Computed values

| Crystal | Space group | Case | Method | Result | experiment |
|---|---|---|---|---|---|
| triphylite (FeLiO₄P) | - | evaluated at temperature T = 300 K | r²SCAN+U | lattice thermal conductivity (a) 2.4 W/(m K); lattice thermal conductivity (b) 4.1 W/(m K); lattice thermal conductivity (c) 3.2 W/(m K) | - |
| hexagonal Cs₂Ge₃O₉Sn | P6₃/m | evaluated at temperature T = 300 K | r²SCAN | lattice thermal conductivity (a) 1.6 W/(m K); lattice thermal conductivity (b) 1.6 W/(m K); lattice thermal conductivity (c) 2.3 W/(m K) | - |
| orthorhombic BBa₃PS₇ | Pnma | evaluated at temperature T = 300 K | r²SCAN+rVV10 | lattice thermal conductivity 0.69 W/(m K); isotopically pure lattice thermal conductivity 0.71 W/(m K); lattice thermal conductivity in 100 nm grains 0.59 W/(m K); lattice thermal diffusivity 0.50 mm²/s; isochoric heat capacity 1.40 MJ/(m³ K); heat capacity weighted anharmonic linewidth percent of frequency 4.1 | - |
| Sr6Sb2AsP | P21/c | at 300 K | r²SCAN+rVV10 | lattice thermal conductivity (a) 0.59 W/(m K); lattice thermal conductivity (b) 0.71 W/(m K); lattice thermal conductivity (c) 0.67 W/(m K) | - |
| rhombohedral PtS₂ | R3̄m | evaluated at temperature T = 300 K | r²SCAN+rVV10 | lattice thermal conductivity (a) 160 W/(m K); lattice thermal conductivity (b) 160 W/(m K); lattice thermal conductivity (c) 2.9 W/(m K) | PtS2 (P-3m1): thermal conductivity = 85.6 W/(m K) (film, 4 nm, in the basal plane, 295 K, optothermal Raman) |
| Sc6TeO12 | R-3 | at 300 K | r²SCAN | lattice thermal conductivity 7.6 W/(m K); isotopically pure lattice thermal conductivity 7.6 W/(m K); lattice thermal conductivity in 100 nm grains 4.9 W/(m K); lattice thermal diffusivity 2.8 mm²/s; isochoric heat capacity 2.71 MJ/(m³ K); heat capacity weighted anharmonic linewidth percent of frequency 1.8 | - |
| tetragonal perovskite O₃PbV | - | evaluated at temperature T = 600 K | r²SCAN+U | lattice thermal conductivity (a) 6.0 W/(m K); lattice thermal conductivity (b) 6.0 W/(m K); lattice thermal conductivity (c) 3.5 W/(m K) | - |
| Ba2P2TeO9 | P-1 | at 300 K | r²SCAN | lattice thermal conductivity 1.4 W/(m K); isotopically pure lattice thermal conductivity 1.4 W/(m K); lattice thermal conductivity in 100 nm grains 1.1 W/(m K); lattice thermal diffusivity 0.73 mm²/s; isochoric heat capacity 1.91 MJ/(m³ K); heat capacity weighted anharmonic linewidth percent of frequency 3.3 | - |
| triclinic CuMoO₄ | P1̄ | evaluated at temperature T = 300 K | r²SCAN | lattice thermal conductivity (a) 3.8 W/(m K); lattice thermal conductivity (b) 6.5 W/(m K); lattice thermal conductivity (c) 5.4 W/(m K) | - |
| tetragonal ordered Mg₀.₂Cd₀.₈S | I4̄ | evaluated at temperature T = 300 K | r²SCAN+rVV10 | lattice thermal conductivity 6.7 W/(m K); isotopically pure lattice thermal conductivity 6.9 W/(m K); lattice thermal conductivity in 100 nm grains 2.6 W/(m K); lattice thermal diffusivity 4.3 mm²/s; isochoric heat capacity 1.55 MJ/(m³ K); heat capacity weighted anharmonic linewidth percent of frequency 1.2 | - |
| stannite-type CuGaS₄Zn₂ | - | evaluated at temperature T = 300 K | r²SCAN | lattice thermal conductivity (a) 16 W/(m K); lattice thermal conductivity (b) 16 W/(m K); lattice thermal conductivity (c) 17 W/(m K) | - |
| YBS3 | P21/c | at 300 K | r²SCAN | lattice thermal conductivity (a) 2.1 W/(m K); lattice thermal conductivity (b) 2.6 W/(m K); lattice thermal conductivity (c) 2.4 W/(m K) | - |
| MgBeTe2 | Pmn21 | at 300 K | r²SCAN+rVV10 | lattice thermal conductivity (a) 16 W/(m K); lattice thermal conductivity (b) 12 W/(m K); lattice thermal conductivity (c) 13 W/(m K) | - |
| rhombohedral MgO₃Pb | R3c | evaluated at temperature T = 600 K | r²SCAN | lattice thermal conductivity (a) 4.5 W/(m K); lattice thermal conductivity (b) 4.5 W/(m K); lattice thermal conductivity (c) 5.2 W/(m K) | - |
| orthorhombic Hf₃N₂O₃ | Cmcm | evaluated at temperature T = 600 K | r²SCAN | lattice thermal conductivity (a) 7.8 W/(m K); lattice thermal conductivity (b) 5.7 W/(m K); lattice thermal conductivity (c) 8.2 W/(m K) | - |
| rhombohedral Mg₂O₆RuZn | R3 | evaluated at temperature T = 600 K | r²SCAN | lattice thermal conductivity (a) 1.8 W/(m K); lattice thermal conductivity (b) 1.8 W/(m K); lattice thermal conductivity (c) 1.6 W/(m K) | - |